We ran TASK on Be2CuAlTe4 (I-42m, No. 121) and found that its directionally averaged hole effective mass (harmonic mean) is 0.380 mₑ.
We ran r²SCAN on AuGeSb (F-43m, No. 216) and found that its enthalpy of formation is 0.1 eV atom⁻¹.
We ran OFR2 on HfTi5C4 (P3m1) and found that its atomic volume is 13 Å3/atom.
When MoWIr6Ge8 (R3, No. 146) is calculated with MACE-MPA-0 (machine-learned potential), the enthalpy of formation is -0.1 eV atom⁻¹.
We ran r²SCAN on In2AlN2As (P3m1) (+2% biaxial strain in the (0001) plane) and found that its lattice strain Δd/d0 of the (0001) planes is -1.307 %.
When A15 Mo3Al (+0.75% biaxial strain in the (111) plane) is calculated with PBEsol+DMFT, the largest paramagnetic-state d-shell local moment at long times is 0.062 Bohr magnetons, the maximum instantaneous local moment of a d shell is 1.759 Bohr magnetons and the mass enhancement m*/m is 1.103.
When LiAlO2 (Cm) is calculated with RPA@r2SCAN, the enthalpy of formation is -2.9 eV atom⁻¹. When LiAlO2 (P41212) is measured, the formation enthalpy is -1190 kJ/mol, or -3.08 eV/atom (298 K, Kubaschewski's thermochemical tables).
We ran AM05 on CoPt2 (Immm, No. 71) (spins parallel) and found that its near-Fermi-level density of states (DOS, window half-width ≈ 0.4 eV) is 1.126 states/eV per atom, its spin polarisation near the Fermi level is -36.53 % and its maximum local spin moment is 2.011 Bohr magnetons.
We ran r²SCAN on BaAgNiAl5 (C2/m, No. 12) (+0.75% uniaxial strain along [010]) and found that its near-Fermi-level density of states (DOS, window half-width ≈ 0.4 eV) is 0.299 states/eV per atom, its strain-induced change in total energy is 0.360 meV/atom and its σ (uniaxial, tension positive) is 0.816 GPa.
We ran r²SCAN on Ga4Al2PSb5 (R3, No. 146) (-4.5% biaxial strain in the (10-10) plane, other dimensions held) and found that its computed band-gap energy is 0.3 eV.
When RbK4AuAs2 (R-3m, No. 166) is calculated with r²SCAN (remark: doubtful), the directionally averaged hole effective mass (harmonic mean) is 0.932 mₑ.
We ran r2SCAN+D3(BJ) on laitakarite (Bi4Se3) (R-3m) (+2.4% uniaxial strain along [11-20]) and found that its ⟨ε⊥⟩ is -0.910 %.